[LAK] CsBrF4 in C2/m, selenium dopant on a bromine site (site 2 of 2), 1 out of 4 (remark: doubtful: it includes the strain energy of another functional's geometry): substitution energy = -1.8 eV
[PBE+D3(BJ)] Mo2S3Se in P-3m1, bismuth dopant on a selenium site, 1 out of 6 (remark: doubtful): net spin moment of the cell = 0.263 μB, largest spin moment on one atom = 0.037 μB
[PBE] zabuyelite (Li2CO3) in C2/c, (001)-oriented surface, 5.8-Å-thick slab: ionization potential = 6.0 eV
[PBEsol] FeNiHf2O6 in R3, gallium dopant on a hafnium site (site 1 of 2), 12.5% Ga doping: lattice constant a = 5.251 Å, lattice constant c = 13.83 Å, mean distance from the doped site to its 6 nearest neighbours = 2.042 Å, change in volume per atom = -1.625 %
[SevenNet-l3i5 (machine-learned potential)] CoCuAl in F-43m (remark: without LO-TO splitting): highest zone-center phonon frequency = 308 cm⁻¹
[PBEsol] Zn4Se2TeS(100) surface in I-42m, 5.7-Å-thick slab: ionization potential = 5.8 eV
[r2SCAN] TiCoNi2Si2 in Pmc21 (remark: doubtful: the average over energy may be far from the value at the Fermi level itself, and can even change the other way): density of states within about 0.4 eV of the Fermi level = 0.697 states/eV per atom
[r2SCAN] Mg2Zn3Cd3O8 in Pm: mean electron effective mass = 0.20 electron masses
[PET-OMat-S (machine-learned potential)] 2H-MoTe2, bromine dopant on a tellurium site, 1 out of 16 (remark: doubtful: it includes the strain energy of another functional's geometry): substitution energy = 0.7 eV
[r2SCAN] bcc Fe: bulk modulus = 177 GPa [observed: bulk modulus = 170 GPa (α)]
[r2SCAN] Al3In3P5As in P1 (remark: doubtful: it includes the strain energy of another functional's geometry): formation energy = -0.5 eV per atom
[PBE] wurtzite InAs in P63mc, (10-10) surface, 7.6 Å film: calculated smallest direct gap = 0.790 eV [observed: InAs (wurtzite, P63mc): band gap = 0.44 eV (nanostructure, 300 K, polarized photocurrent spectroscopy)]
[PBE+D3(BJ)] PbTiCl6 in R3, 2D sheet, 2-layer slab (remark: doubtful): ionization potential = 7.7 eV
[PBE] GaSb in I-4m2: density of states within about 0.2 eV of the Fermi level = 0.399 states/eV per atom, mean Fermi velocity = 11.96 10⁵ m/s
[rSCAN] Sb4Se3Te3(010) surface in C2/m, 6.2-Å-thick slab (remark: doubtful: it includes the strain energy of another functional's geometry): surface energy = 0.4 J/m²
[PBEsol] PtI2 in P-1, bismuth dopant on a platinum site, 1 out of 12 (remark: doubtful): substitution energy = -0.1 eV
[LDA] Co3NiSi8 in Pm-3m, tin dopant on a silicon site, 1 out of 16: lattice constant a = 5.352 Å, mean distance from the doped site to its 4 nearest neighbours = 2.412 Å, change in volume per atom = 3.244 %
[vdW-DF-cx] MoN(11-20) surface in P63/mmc, 4.3-Å-thick slab: work function = 4.0 eV [observed: MoN (phase not stated): work function = 5.33 eV (capacitor top electrode material)]
[PBE] TiNbGe2Si2(100) surface in C2, 8.6-Å-thick slab: surface energy = 1.6 J/m²
[r2SCAN] MgCdZnO3 in Cm: volume = 13 Å³ per atom
[r2SCAN] In5NP2As2 in Cm, neutral indium monovacancy (site 2 of 5), calculated in a cell of 30 atoms: mean outward shift of the defect site's first shell of neighbours = 0.522 Å, largest shift of a host atom = 0.818 Å
[r2SCAN] GaSe, 2D sheet: electron affinity = 3.8 eV
[LDA] bromargyrite (AgBr), (001)-oriented surface, 14.6-Å-thick slab: calculated band gap = 0.5 eV [observed: bulk AgBr (Fm-3m): band gap = 2.6 eV (optical excitation energy)]
[PBE+D3(BJ)] 3C-SiC(110) surface, d_slab = 10.8 Å, hydrogen termination: electron affinity = 3.1 eV
[PW91] cubic elpasolite Rb2KCrF6(110) surface, 12.7-Å-thick slab: net magnetic moment = 0.3 μB per atom
[HSE03] mohite (Cu2SnS3), (010)-oriented surface, 17.1-Å-thick slab: calculated smallest direct gap = 0.652 eV
[PBEsol] RuAl2 in P4/mmm, tin dopant on an aluminum site, 1 out of 16: density of states within about 0.4 eV of the Fermi level = 0.380 states/eV per atom
[PBE0@PBE] KB3H3 in Fm-3m: calculated widest gap near the Fermi level = 6.720 eV, calculated gap between filled and empty levels = 6.720 eV
[r2SCAN] InAl4P3As2(010) surface in Cm, 8.0-Å-thick slab: ionization potential = 5.8 eV
[MACE-MPA-0 (machine-learned potential)] ZnCdO2 in P4/mmm: volume = 12 Å³ per atom
[GW (G₀W₀@PBE)] LiGaSeS in Cm: calculated band gap = 1.4 eV
[GFN1-xTB (tight binding)] zincblende SiGe, neutral hydrogen interstitial defect, calculated in a cell of 32 atoms: calculated widest gap near the Fermi level = 0.323 eV, calculated gap between filled and empty levels = 0.000 eV [observed: Si0.5Ge0.5 (alloy, amorphous): optical gap = 1.43 eV (film, hydrogenated a-Si,Ge:H, about 50 at.% Ge, magnetron sputtered, Tauc plot)]